Compound; Space group; System; Theory; Remark; Result; measured
Hf3Cr2C2N3; R3m; O substituting for N (site 1 of 3), 1 in 12; HSE06 hybrid DFT; -; "total spin moment ms of the cell 21.11 Bohr magnetons; largest atomic spin magnetic moment 2.574 Bohr magnetons"; -
Mg12RhIn3; P4/mmm; Al substituting for In (site 2 of 2), 16.7% Al; r2SCAN meta-GGA; -; "lattice parameter a 4.403 Å; lattice parameter c 17.12 Å; average bond length at the dopant site (12 nearest neighbors) 3.105 Å; volume change per atom -0.974 %"; -
tetragonal Cr3Ti5N8; No. 99; -; GGA-PBEsol; -; ΔHf -1.40 eV atom⁻¹; -
rhombohedral SnVO2(11-20) surface; No. 166; 7.6 Å thick film; HSE06 hybrid DFT; -; magnetic moment 0.38 μ_B/atom; -
monoclinic BiSb3S2Se2Te2; No. 6; -; rev-vdW-DF2; -; V/N 29.1 Å³ per atom; -
tetragonal Pd5Rh(101) surface; No. 123; 10.6 Å thick film; GGA-PBEsol; -; E_vac − EF 4.95 eV; -
trigonal SbSe2; No. 164; two-dimensional (2D) nanosheet, 2-layer stack; rVV10; -; calculated band-gap energy 0.00 eV; -
scandium aluminate perovskite; -; -; HSE06 hybrid DFT; -; V/N 9.2 Å³ per atom; volume = 9.30 Å³/atom (diffraction)
Ge8Se3STe4; -; sheet; GGA-PBEsol; doubtful; ionization potential 4.19 eV; -
hexagonal AlHf4C2Se; No. 187; -; MACE-MPA-0 (machine-learned potential); -; softest optical mode frequency at q = 0 (negative if unstable) 58.64 cm⁻¹; -
La2Ru2Ir2As3P; C2; -; HSE06 hybrid DFT; doubtful: the cell and its end members may not have kept one structure; enthalpy of mixing ΔH_mix from the I-4m2 end members LaRuIrAs2 and LaRuIrP2 -2.199 meV/atom; -
monoclinic Sn2CuPdLa(100) surface; No. 11; 9.1 Å thick film; r2SCAN+SOC; -; E_vac − EF 4.13 eV; -
scheelite-type calcium molybdate; -; Ti-on-Ca substitution (Ti_Ca), 1 in every 4 substituted; optPBE-vdW; -; "total spin moment ms of the cell 2 Bohr magnetons; largest atomic spin magnetic moment 1.094 Bohr magnetons"; -
trigonal Mn4NbZr(10-10) surface; No. 164; 12.5 Å thick film; r2SCAN meta-GGA; -; magnetic moment 1.80 μ_B/atom; -
ZnHfN2; P3m1; -; PET-OMat-S (machine-learned potential); -; ΔHf -1.05 eV atom⁻¹; -
tetragonal Zn2PtTa; No. 99; Mn-on-Ta substitution (Mn_Ta), 1 in every 8 substituted; GGA-PBEsol; -; "density of states within about 0.4 eV of the Fermi energy 0.374 states/eV per atom; spin polarisation near the Fermi level 0.10 %; total spin moment ms of the cell 1.697 Bohr magnetons; largest atomic spin magnetic moment 2.309 Bohr magnetons"; -
monoclinic MoW2ZrSe3S5; No. 6; -; HSE06+D3(BJ); -; density of states within about 0.4 eV of the Fermi energy 0.156 states/eV per atom; -
rhombohedral lithium hexafluoroantimonate; No. 148; Hg-on-Li substitution (Hg_Li), 1 in every 4 substituted; GGA-PBEsol; -; ΔE_sub 5.59 eV; -
tetragonal Al5CoIr4(110) surface; No. 123; 4.2 Å thick film; BEEF-vdW; -; magnetic moment 0.12 μ_B/atom; -
triclinic Cu2Au13(110) surface; No. 2; 7.9 Å thick film; r2SCAN meta-GGA; -; E_surf 1.10 J m⁻²; -
tetragonal Ru3Sc4Si; No. 123; neutral O interstitial (O_i), pure-element reservoirs, 32-atom supercell; HSE06 hybrid DFT; doubtful: it includes the strain energy of another functional's geometry; defect formation energy -3.15 eV; -
tetragonal Co2GdB2C(100) surface; No. 139; 5.3 Å thick film; GGA-PBEsol; -; "average nearest-neighbour interatomic distance 1.819 Å; distance between the top and bottom atomic planes of the slab 3.763 Å; minimum atomic pair distance r_min 1.461 Å"; -
tetragonal HfGeTe; No. 129; -; SevenNet-l3i5 (machine-learned potential); -; ΔHf -0.67 eV atom⁻¹; -
rhombohedral CrZr7N8; No. 166; neutral antisite Cr on the Zr sublattice (Cr_Zr) (site 1 of 4), pure-element reservoirs, 48-atom supercell; PET-OMat-S (machine-learned potential); -; defect formation energy 3.41 eV; -